| Formula | Symmetry | System | Theory | Remark | Result | expt. |
|---|---|---|---|---|---|---|
| FeNdSi3 | Fmm2, orthorhombic | - | GGA-PBEsol | doubtful | magnetic moment 0.6 μB per atom | - |
| wurtzite cadmium selenide | - | - | r²SCAN | - | volume 29 Å³ per atom | volume 28.05 Å³/atom (diffraction) |
| CdMg3O4 | P3m1, trigonal | - | GGA-PBEsol | doubtful | mean electronic relative permittivity 3.759; mean lattice thermal conductivity at 300 K 23.04 W/(m K); lattice thermal conductivity across the c axis at 300 K 31.44 W/(m K); lattice thermal conductivity along the c axis at 300 K 6.226 W/(m K); mean lattice thermal conductivity at 300 K with a single isotope of each element 24.62 W/(m K); long-wavelength refractive index (mean over directions) 1.939 | - |
| PdV4 | Fmmm, orthorhombic | - | GGA-PBEsol | - | density of states within about 0.2 eV of the Fermi level 1.208 states/eV per atom; shear modulus (Hill average) 51.21 GPa; Young's modulus (Hill average) 141.8 GPa; Poisson's ratio (Hill average) 0.385; longitudinal speed of sound in a polycrystal 5.937 km/s; transverse speed of sound in a polycrystal 2.569 km/s | - |
| Ga4InN5 | Imm2, orthorhombic | - | HLE16 | - | electron effective mass 0.18 electron masses | - |
| Al3Hf6CN2 | C2/m, monoclinic | - | r²SCAN | - | density 10.36 g/cm³; mean distance to the nearest neighbour 2.424 Å; lattice constant a 5.546 Å; lattice constant b 9.606 Å; lattice constant c 7.408 Å; β of the conventional cell 104.4 ° | - |
| Sb3AlNAs3 | Cm, monoclinic | +3% biaxial strain in the (001) plane | GGA-PBEsol | - | volume 25 Å³ per atom | - |
| PdScSi | P6_3/mmc, hexagonal | - | r²SCAN | doubtful | density of states within about 0.2 eV of the Fermi level 0.485 states/eV per atom | - |
| PbSi3O8 | P2/m, monoclinic | - | PET-OMat-S (machine-learned potential) | - | mean lattice thermal conductivity at 300 K 13.74 W/(m K); mean lattice thermal conductivity at 300 K with a single isotope of each element 13.80 W/(m K) | - |
| Si4Ge3Sn | Cm, monoclinic | -2% biaxial strain in the (001) plane | GGA-PBEsol | - | lowest optical phonon at the zone centre (negative if imaginary) -28.17 cm⁻¹ | - |
| CsRbLi2Se2 | P4mm | - | HSE | - | calculated smallest direct gap 3.483 eV | - |
| Bi4S5Te | C2/m | - | HSE | - | volume 32 Å³ per atom | - |
| NiNbSi | P-62m, hexagonal | - | r²SCAN+rVV10+SOC | - | density of states within about 0.2 eV of the Fermi level 0.745 states/eV per atom | - |
| Zn3Cd2S4Se | Imm2, orthorhombic | - | LDA | - | volume 21 Å³ per atom | - |
| Mg2TaIn | P4/mmm | on the lattice of Mg2HfIn | SOGGA11 | - | density of states within about 0.2 eV of the Fermi level 0.483 states/eV per atom; mean Fermi velocity 4.477 10⁵ m/s | - |
| GaFe5 | Cmmm, orthorhombic | - | GGA-PBEsol | - | density of states within about 0.2 eV of the Fermi level 0.872 states/eV per atom; spin polarisation near the Fermi level -10.72 %; shear modulus (Hill average) 76.77 GPa; Young's modulus (Hill average) 202.1 GPa; largest spin moment on one atom 2.325 μB; Poisson's ratio (Hill average) 0.316 | - |
| Cu2MgSiSeTe3 | Cm, monoclinic | +2.25% biaxial strain in the (001) plane, other dimensions held | BLYP | - | energy relative to the unstrained cell 7.791 meV/atom; mean in-plane stress, positive in tension 1.877 GPa | - |
| GeTiO3 | R-3 | - | PET-MAD-S 1.6 (machine-learned potential) | - | volume 14 Å³ per atom | - |
| Al6P2AsSb3 | P3m1 | - | HISS | - | calculated smallest direct gap 1.267 eV; hole mass (harmonic mean over directions) 0.295 m_e | - |
| HfTi3CN3 | I4mm, tetragonal | - | SG4 | - | volume 10 Å³ per atom | - |
| Ag2ZnGeS4 | I-42m | - | HSE12s | - | electron effective mass 0.21 electron masses | - |
| Al2BaB2O7 | R32, rhombohedral | - | r²SCAN | - | density 3.281 g/cm³; mean distance to the nearest neighbour 1.609 Å; lattice constant a 5.090 Å; mean distance from the Al site to its 3 nearest neighbours 1.687 Å | a = 5.001, c = 24.378 Å |
| MgSe2 | Pnnm, orthorhombic | - | PET-OMat-S (machine-learned potential) | - | mean lattice thermal conductivity at 300 K 5.651 W/(m K); mean lattice thermal conductivity at 300 K with a single isotope of each element 5.914 W/(m K) | - |
| ZnTaPt2 | Pmm2 | - | r²SCAN | - | phonon-limited resistivity at 300 K 31 μΩ cm | - |
| cubic indium phosphide | F-43m, cubic | +2% biaxial strain in the (110) plane | LDA | without LO-TO splitting | highest zone-center phonon 299 cm⁻¹ | unstrained InP (zinc blende, F-43m): highest zone-centre phonon 302 cm⁻¹ (confocal micro-Raman) |
| Al3YN4 | I-42m, tetragonal | - | optB88-vdW | - | formation energy -1.7 eV per atom | - |
| CsNaLiLaI6 | R3 | - | PET-OMAD-S (machine-learned potential) | - | highest zone-centre vibration of the computed cell 197.7 cm⁻¹; energy of mixing from CsNa2LaI6 and CsLi2LaI6 in the R3 structure -2.247 meV/atom | - |
| Rb2GeSeTe | P21/m | - | DD-RSH-CAM | - | calculated smallest direct gap 2.205 eV | - |
| Na2InBiCl6 | R3 | - | GGA-PBEsol | without LO-TO splitting | highest zone-center phonon 243 cm⁻¹ | - |
| Sn4Rh4Ca3Sr | I4mm, tetragonal | - | HISS | - | volume 24 Å³ per atom | - |
| CdLiSBr | P3m1, trigonal | - | GGA-PBEsol | doubtful | hole mass (harmonic mean over directions) 0.424 m_e | - |
| niobium monoxide | Pm-3m, cubic | +0.5% uniaxial strain along [111] | HSE | - | lowest optical phonon at the zone centre (negative if imaginary) 138.2 cm⁻¹ | - |